First-principles data

| compound | symmetry | system | experiment | functional | remark | result |
|---|---|---|---|---|---|---|
| orthorhombic strontium stannate | #62 | at 2.5 GPa | SrSnO3 (perovskite, Pnma) at ambient pressure: density 6.434 g/cm³ (from unit-cell volume) | r²SCAN | - | volumetric mass density 6.433 g cm⁻³; ⟨dNN⟩ 2.145 Å; min. NN distance for Sn 2.053 Å |
| orthorhombic NiTiSi4 | #38 | - | - | GGA-PBE | - | volume 13.5 Å³/atom |
| monoclinic ordered Nb0.25Ta0.75O2 | #12 | - | - | SCAN | doubtful: it includes the strain energy of another functional's geometry | E_f -2.77 eV atom⁻¹ |
| tetragonal CoMn4P | #124 | - | - | MACE-MPA-0 (machine-learned potential) | - | bulk modulus B 169 GPa |
| zinc-blende NbN | F-43m | - | NbN (Fm-3m): volume 10.50 Å³/atom (diffraction) | RPBE | - | volume 13.7 Å³/atom |
| CaSn2CdO4 | Pm | - | - | HSE06@PBE | - | computed energy band gap 1.54 eV |
| SiGe | P-3m1 | - | Si0.5Ge0.5 (alloy, amorphous): optical gap 1.43 eV (film, hydrogenated a-Si,Ge:H, about 50 at.% Ge, magnetron sputtered, Tauc plot) | HSE | - | computed energy band gap 0.68 eV |
| monoclinic GaZn2AgO4 | #10 | +1.2% uniaxial strain along [001] | - | GGA-PBEsol | - | a-axis lattice constant 5.405 Å; b 2.956 Å; c-axis length 6.319 Å; volumetric mass density 6.857 g cm⁻³; ⟨dNN⟩ 2.009 Å; shortest center-to-vertex distance in the Ga coordination polyhedron 1.976 Å |
| In3GaS4 | P3m1 | - | - | PBE+D3(BJ) | - | volume 24.9 Å³/atom |
| ordered GeTe0.5Se0.5 | - | 2D slab, +2% uniaxial strain along a shortest lattice vector | - | HSE06@PBE | - | computed smallest valence-to-conduction band gap at the same k-point 1.235 eV |
| hexagonal AlInCu2O4 | #187 | at 4 GPa | - | MACE-MPA-0 (machine-learned potential) | - | volume 11.9 Å³/atom |
| calcite-type aluminum orthoborate | #167 | - | - | PET-OMat-S (machine-learned potential) | without LO-TO splitting | highest-frequency Γ mode without LO–TO splitting 1218 cm^-1 |
| monoclinic AlSc3YN5 | #8 | -0.5% biaxial strain in the (010) plane | - | PET-OMat-S+D3(BJ) (machine-learned potential) | - | strain energy Es 0.720 meV per atom; mean in-plane normal stress in the tension-positive convention -2.065 GPa |
| rhombohedral zirconium orthosilicate | #166 | - | ZrSiO4 (I41/amd): volume 10.86 Å³/atom (diffraction) | rigid-ion Morse (force field) | - | volume 9.7 Å³/atom |
| tetragonal ordered AlAs0.5P0.5 | #115 | - | - | SevenNet-0+D3(BJ) (machine-learned potential) | - | bulk modulus B 87 GPa |
| tetragonal VTiO4 | #119 | started as I-4m2 | - | WC | doubtful: it includes the strain energy of another functional's geometry | E_f -2.69 eV atom⁻¹ |
| monoclinic GaInAsP | #6 | - | - | GGA-PBE | - | volume 25.0 Å³/atom |
| cubic zirconium oxysulfide | - | - | - | GGA-PBE | doubtful: the k-points may have missed a band edge, or a crossing of bands | CBM effective mass 0.91 m_0 |
| PtSnSe4 | - | 2D slab, +2.4% uniaxial strain in its plane, at right angles to a shortest lattice vector, other dimensions held | - | PBE0@PBE | - | computed energy band gap 2.11 eV |
| trigonal Ga2InSc3N6 | #156 | - | - | PET-OMat-S+D3(BJ) (machine-learned potential) | without LO-TO splitting | highest-frequency Γ mode without LO–TO splitting 667 cm^-1 |
| rhombohedral SnSb2O6 | #146 | +1.5% uniaxial strain along [11-20] | - | LDA | - | volume 14.6 Å³/atom |
| rhombohedral Ni2PtCo2 | #160 | -1.2% biaxial strain in the (0001) plane | - | GGA-PBEsol | doubtful | strain energy Es 5.766 meV per atom |
| monoclinic ordered MoS1.5Se0.5 | #12 | +0.8% biaxial strain in the (100) plane | - | PBE+D3(BJ) | - | hole eff. mass (directional harmonic avg.) 0.735 m_0; strain energy Es 1.679 meV per atom; mean in-plane normal stress in the tension-positive convention 2.053 GPa |
| YPd2Si2 | I4/mmm | - | a = 4.128, c = 9.857 Å (powder, X-ray diffraction) | GGA-PBEsol | - | volumetric mass density 7.146 g cm⁻³; ⟨dNN⟩ 2.525 Å; a-axis lattice constant 4.094 Å; c-axis length 9.924 Å; average distance from the Pd site to its 4 nearest neighbors 2.437 Å |
| MnCo3 | R-3m | -1% biaxial strain in the (0001) plane | - | GGA-PBEsol | - | volume 10.9 Å³/atom |
| orthorhombic PdPtMn2 | #47 | - | - | r²SCAN | - | E_f -0.63 eV atom⁻¹ |
| trigonal Sb3B5N8 | #156 | - | - | r2SCAN+D3(BJ) | - | volume 11.7 Å³/atom |
| orthorhombic Pd5PtSi3 | #38 | +1.5% uniaxial strain along [001] | - | GGA-PBE | - | N(E) within ~0.2 eV of EF 0.206 states/eV per atom; strain energy Es 0.846 meV per atom; stress along the uniaxial loading direction (positive for tension) 1.266 GPa |
| cubic perovskite europium titanium oxide | - | +1% biaxial strain in the (001) plane | - | GGA-PBEsol | - | computed energy band gap 0.00 eV |
| rhombohedral InScY2N4 | #160 | +2.4% biaxial strain in the (11-20) plane | - | WC | - | hole eff. mass (directional harmonic avg.) 0.438 m_0 |
| hexagonal Fe5Y | #191 | -3% biaxial strain in the (0001) plane | - | r²SCAN | - | computed energy band gap 0.00 eV |
| cubic TlNaGeF6 | #216 | - | - | GGA-PBE | - | volume 16.7 Å³/atom |